| Formula | Space group | measured | Method | Cell volume per atom [Å^3/atom] |
|---|---|---|---|---|
| MoGe$_{2}$ | No. 62 | volume 15.65 Å³/atom (diffraction) | r²SCAN | 15.7 |
| IrF$_{3}$ | No. 12 | IrF3 (R-3c): volume 12.13 Å³/atom (diffraction) | r²SCAN+rVV10 | 13.3 |
| SrN$_{2}$ | No. 139 | - | r²SCAN | 15.4 |
| Al$_{2}$SrS$_{4}$ | No. 66 | - | r²SCAN+rVV10 | 23.2 |
| V$_{2}$PtZnO$_{8}$ | No. 51 | - | r²SCAN | 12.2 |
| B1 PbTe | - | volume 33.61 Å³/atom (298 K, diffraction) | r²SCAN | 34.9 |
| Ti$_{2}$Al$_{3}$LiO$_{9}$ | No. 147 | - | GGA-PBEsol | 9.3 |
| SnZrGe | No. 129 | - | r²SCAN+rVV10 | 21.2 |
| MgLiNaS$_{2}$ | No. 156 | - | HSE | 19.5 |
| Pd$_{2}$BaSi | No. 59 | - | r²SCAN | 22.9 |
| La$_{2}$TeI$_{2}$ | No. 166 | - | r²SCAN+rVV10 | 38.8 |
| Pt$_{8}$NbTi | No. 83 | - | r²SCAN | 15.4 |
| Sc$_{2}$O$_{2}$Se | No. 164 | - | GGA-PBEsol | 14.0 |
| Pt$_{6}$LaB$_{2}$ | No. 12 | - | r²SCAN | 15.9 |
| Sn$_{2}$InPt$_{2}$ | No. 186 | - | r²SCAN | 21.4 |
| zircon-type TmAsO$_{4}$ | - | - | r²SCAN | 12.6 |
| RbSiF$_{5}$ | No. 62 | - | r²SCAN | 14.5 |
| GaZnLa | No. 62 | - | r²SCAN | 22.6 |
| spinel Sn$_{3}$N$_{4}$ | - | - | r²SCAN+rVV10 | 13.1 |
| DyCoGe3 | I4mm | - | r²SCAN | 17.4 |
| SnAcI | No. 12 | - | r²SCAN+rVV10 | 39.7 |
| AlSrLi$_{3}$O$_{4}$ | No. 1 | - | r²SCAN+rVV10 | 10.8 |
| Bi$_{2}$Rh | No. 225 | Bi2Rh (P21/c): volume 24.14 Å³/atom (diffraction) | GGA-PBE | 25.5 |
| HfCl | No. 166 | - | r²SCAN+rVV10 | 21.6 |